Formula; Symmetry; System; Method; Remark; Result; experiment
Zr2Ga; I4/mcm; -; r2SCAN0; -; net magnetic moment 0.0 μB per atom; -
C15 Fe2Zr; Fd-3m; -; HSEsol; -; bulk modulus 133 GPa; bulk modulus 129 GPa (polycrystal, sound velocities)
B2 AgLa; -; -; revPBE+D3; -; "isotropic shear modulus 14.7 GPa; isotropic Young's modulus 40.6 GPa; isotropic Poisson's ratio 0.380; elastic constant C11 63.7 GPa; elastic constant C12 52.4 GPa; elastic constant C13 52.4 GPa"; C11 60.3 GPa (270 K, elastic constant measurement), C12 43.2 GPa (270 K, elastic constant measurement)
α-KNO3; Pnma; -; DFT (LDA); of the electrons alone, at long wavelengths; "refractive index 1.51; birefringence 0.183"; refractive index 1.335 (at 589 nm, lower of two listed indices), size of the birefringence 0.172 (niter, single crystal, at 589 nm)
antifluorite Rb2S; Fm-3m; -; PBE0; -; volume 39 Å³ per atom; volume 37.31 Å³/atom (diffraction)
ZnO; -; -; DFT-HSE06; -; electronic permittivity 3.74; electronic permittivity 3.7
Dy-211 (CuDy2BaO5); -; -; revPBE+D3; "in its own antiferromagnetic order; 4f moments left out"; net magnetic moment 0.0 μB per atom; -
T′-phase CuNd2O4; -; -; revTPSS; 4f moments left out; spin moment of Cu 0.07 μB; ordered moment 0.46 μB (for Cu, 80 K, neutron powder diffraction)
KSb; P2_1/c; r2SCAN+rVV10 optimized structure; r2SCANh; -; calculated least direct gap 1.39 eV; band gap 0.9 eV
Ru3Ba4O10; Cmce; -; vdW-DF-cx; -; "isotropic shear modulus 47.2 GPa; isotropic Young's modulus 124 GPa; isotropic Poisson's ratio 0.314; elastic constant C11 184 GPa; elastic constant C12 78.0 GPa; elastic constant C13 73.2 GPa"; -
GaN; -; geometry: r2SCAN; CAM-B3LYP; -; calculated least direct gap 6.23 eV; band gap 3.4 eV (2H)
Eu3S4; I-43d; -; r2SCAN0; -; lattice constant a 8.573 Å; a = 8.537 Å (Th3P4 type)